r2SCAN meta-GGA predicts that HgMgTe2 [R3m] has a lattice constant a of 4.624 Å and a c-axis lattice parameter of 22.43 Å.

r2SCAN meta-GGA gives Mn2Fe3PtNi2 [Pm] a lattice constant a of 4.432 Å, a unit-cell edge length b of 2.722 Å and a c-axis lattice parameter of 8.775 Å.

DFT (PBEsol) gives MnFe8Pt3 [Cmmm] (remark: not the ground state) a lattice constant a of 5.137 Å, a unit-cell edge length b of 15.44 Å and a c-axis lattice parameter of 3.778 Å.

HSE06 hybrid DFT gives La2LuScO6 [P-6m2] a lattice constant a of 3.781 Å, a c-axis lattice parameter of 12.58 Å, a ρ of 6.329 g/cm^3, a mean nearest-neighbor separation of 2.175 Å and a min. internuclear distance of 2.013 Å.

r2SCAN+rVV10 gives Pb-site Si in orthorhombic PbO (1 of 16 replaced) a lattice constant a of 5.863 Å, a unit-cell edge length b of 5.416 Å, a c-axis lattice parameter of 4.783 Å, an average distance from the dopant site to its 4 nearest neighbors of 2.057 Å and a per-atom volume change ΔV/V_0 of -1.311 %.

DFT (PBEsol) predicts that a (110) thin film of KNa2Sb (slab thickness of about 8 Å) has a lattice constant a of 5.434 Å, a unit-cell edge length b of 7.686 Å, a mean nearest-neighbor separation of 3.205 Å and a height difference Δz between the highest and lowest atoms of 5.762 Å.

r2SCAN meta-GGA gives N-site O (next to 1 Hf and 5 Ti) in ordered Hf0.5Ti2.5N2 [P-1] (1 of 12 replaced) a lattice constant a of 3.054 Å, a unit-cell edge length b of 6.121 Å, a c-axis lattice parameter of 6.683 Å, an average distance from the dopant site to its 6 nearest neighbors of 2.136 Å and a per-atom volume change ΔV/V_0 of -0.146 %.

r2SCAN meta-GGA predicts that Zn-site Cd in Ag2Zn2TeO6 [C2/m] (1 of 8 replaced) has a lattice constant a of 5.384 Å, a unit-cell edge length b of 9.264 Å, a c-axis lattice parameter of 6.279 Å, an average distance from the dopant site to its 6 nearest neighbors of 2.267 Å and a per-atom volume change ΔV/V_0 of 1.730 %.

r2SCAN meta-GGA gives Cu-site Ni (site 1 of 3) in Cu5In [Cmmm] (1 of 30 replaced) a lattice constant a of 3.756 Å, a unit-cell edge length b of 10.88 Å, a c-axis lattice parameter of 3.812 Å, an average distance from the dopant site to its 12 nearest neighbors of 2.664 Å and a per-atom volume change ΔV/V_0 of -0.326 %.

r2SCAN meta-GGA predicts that In-site Pb (site 2 of 2) in Sc3In2AlN6 [Amm2] (x_Pb = 12.5%) has a lattice constant a of 4.524 Å, a unit-cell edge length b of 4.528 Å, a c-axis lattice parameter of 13.51 Å, an average distance from the dopant site to its 6 nearest neighbors of 2.331 Å and a per-atom volume change ΔV/V_0 of 1.149 %.

DFT (PBEsol) predicts that AgMnBr3 [C2/m] has a lattice constant a of 6.894 Å, a unit-cell edge length b of 11.97 Å and a c-axis lattice parameter of 6.747 Å.

r2SCAN meta-GGA predicts that Zn-site Bi in ilmenite-type ZnSiO3 (1 of 8 replaced) has a lattice constant a of 4.782 Å, a c-axis lattice parameter of 14.65 Å, an average distance from the dopant site to its 3 nearest neighbors of 2.211 Å and a per-atom volume change ΔV/V_0 of 7.483 %.

DFT (PBEsol) gives V3Cr3Ge2 [R32] a lattice constant a of 6.512 Å, a c-axis lattice parameter of 7.986 Å, a ρ of 7.713 g/cm^3, a mean nearest-neighbor separation of 2.370 Å and a min. internuclear distance of 2.303 Å.

r2SCAN meta-GGA predicts that In-site Hg in InAl3As2Sb2 [Cm] (1 of 4 replaced) has a lattice constant a of 15.62 Å, a unit-cell edge length b of 4.262 Å, a c-axis lattice parameter of 7.339 Å, an average distance from the dopant site to its 4 nearest neighbors of 2.694 Å and a per-atom volume change ΔV/V_0 of -0.287 %.

r2SCAN meta-GGA predicts that MgZnSiO4 [Cm] has a lattice constant a of 10.16 Å, a unit-cell edge length b of 6.000 Å and a c-axis lattice parameter of 7.034 Å.

r2SCAN meta-GGA gives Ti3Co5Al2 [P4/mmm] a lattice constant a of 2.935 Å, a c-axis lattice parameter of 14.59 Å, a ρ of 6.505 g/cm^3, a mean nearest-neighbor separation of 2.527 Å and a min. internuclear distance of 2.517 Å.

r2SCAN+D3(BJ) predicts that Au-site Hg (next to 2 Br) in Au4FBr3 [Cmm2] (1 of 16 replaced) has a lattice constant a of 5.820 Å, a unit-cell edge length b of 5.982 Å, a c-axis lattice parameter of 11.41 Å, an average distance from the dopant site to its 2 nearest neighbors of 2.881 Å and a per-atom volume change ΔV/V_0 of 1.296 %.

r2SCAN meta-GGA predicts that Ge-site Ga in CaNiGe [P4/nmm] (1 of 8 replaced) has a lattice constant a of 4.166 Å, a c-axis lattice parameter of 6.630 Å, an average distance from the dopant site to its 4 nearest neighbors of 2.430 Å and a per-atom volume change ΔV/V_0 of 0.503 %.

DFT (PBEsol) predicts that Nb-site Ni in rhombohedral KNbO3 [R3m] (x_Ni = 25%) has a lattice constant a of 5.558 Å, a c-axis lattice parameter of 6.807 Å, an average distance from the dopant site to its 6 nearest neighbors of 1.935 Å and a per-atom volume change ΔV/V_0 of -5.483 %.

HSE06 hybrid DFT gives RbCl2F [P4/mmm] a lattice constant a of 3.987 Å, a c-axis lattice parameter of 7.012 Å, a ρ of 2.613 g/cm^3, a mean nearest-neighbor separation of 2.337 Å and an average distance from Rb to its 4 nearest neighbors of 2.819 Å.

DFT (PBEsol) gives Ni-site Al (site 3 of 5) in SrLaNi10 [Pmmm] (1 of 20 replaced) a lattice constant a of 3.890 Å, a unit-cell edge length b of 4.985 Å, a c-axis lattice parameter of 8.611 Å, an average distance from the dopant site to its 6 nearest neighbors of 2.432 Å and a per-atom volume change ΔV/V_0 of 1.235 %.

r2SCAN meta-GGA gives S-site N in famatinite Cu3SbS4 (x_N = 6.25%) a lattice constant a of 5.314 Å, a c-axis lattice parameter of 10.65 Å, an average distance from the dopant site to its 4 nearest neighbors of 1.974 Å and a per-atom volume change ΔV/V_0 of -2.939 %.

r2SCAN meta-GGA gives Ga-site Si (next to 2 Ga, 3 Hf and 4 Zr) in ordered Hf0.5Zr0.5Ga [Cc] (1 of 16 replaced) a lattice constant a of 5.429 Å, a unit-cell edge length b of 5.429 Å, a c-axis lattice parameter of 10.51 Å, an average distance from the dopant site to its 9 nearest neighbors of 2.747 Å and a per-atom volume change ΔV/V_0 of -0.548 %.

DFT (PBEsol) predicts that Hg-site Ga in HgGeSe [P3m1] (x_Ga = 16.7%) has a lattice constant a of 3.830 Å, a c-axis lattice parameter of 5.343 Å, an average distance from the dopant site to its 6 nearest neighbors of 2.869 Å and a per-atom volume change ΔV/V_0 of -2.918 %.

DFT (PBEsol) predicts that Co-site Ni (site 2 of 3) in RhCo7 [P-6m2] (1 of 21 replaced) has a lattice constant a of 5.003 Å, a c-axis lattice parameter of 4.017 Å, an average distance from the dopant site to its 12 nearest neighbors of 2.490 Å and a per-atom volume change ΔV/V_0 of -0.004 %.

HSE06+D3 gives CdI2 [R-3m] a lattice constant a of 4.274 Å, a c-axis lattice parameter of 105.8 Å, a ρ of 5.451 g/cm^3, a mean nearest-neighbor separation of 3.001 Å and an average interlayer spacing of 7.051 Å. Measurements on it find a = 4.24, c = 102.53 Å (diffraction). Measurements on CdI2 (α, hexagonal) find a density of 5.67 g/cm³ (303 K).

r2SCAN meta-GGA gives Al-site In in La5Pd2Al [Fmmm] (1 of 4 replaced) a lattice constant a of 11.63 Å, a unit-cell edge length b of 11.63 Å, a c-axis lattice parameter of 13.84 Å, an average distance from the dopant site to its 10 nearest neighbors of 3.462 Å and a per-atom volume change ΔV/V_0 of 0.810 %.

DFT (PBEsol) predicts that Pb6SnS3Se4 [P1] has a lattice constant a of 4.238 Å, a unit-cell edge length b of 9.481 Å and a c-axis lattice parameter of 10.38 Å.

HSE06+D3 gives HfSSe [C2/c] a lattice constant a of 12.43 Å, a unit-cell edge length b of 7.348 Å, a c-axis lattice parameter of 6.367 Å, a ρ of 6.613 g/cm^3, a mean nearest-neighbor separation of 2.570 Å and a lattice angle β of the conventional cell of 90.48 degrees.

r2SCAN meta-GGA predicts that Ga-site Ge (site 1 of 2) in In5Ga2As7 [R3m] (x_Ge = 25%) has a lattice constant a of 4.264 Å, a c-axis lattice parameter of 72.19 Å, an average distance from the dopant site to its 4 nearest neighbors of 2.513 Å and a per-atom volume change ΔV/V_0 of 0.732 %.

r2SCAN meta-GGA predicts that In-site Ge in InS [Pnnm] (1 of 16 replaced) has a lattice constant a of 4.629 Å, a unit-cell edge length b of 10.73 Å, a c-axis lattice parameter of 3.942 Å, an average distance from the dopant site to its 4 nearest neighbors of 2.528 Å and a per-atom volume change ΔV/V_0 of -1.417 %.

HSE06 hybrid DFT gives Cs2OsO2F4 [C2/m] a lattice constant a of 10.75 Å, a unit-cell edge length b of 6.423 Å, a c-axis lattice parameter of 5.154 Å, a ρ of 5.264 g/cm^3, a mean nearest-neighbor separation of 2.155 Å and a lattice angle β of the conventional cell of 91.13 degrees.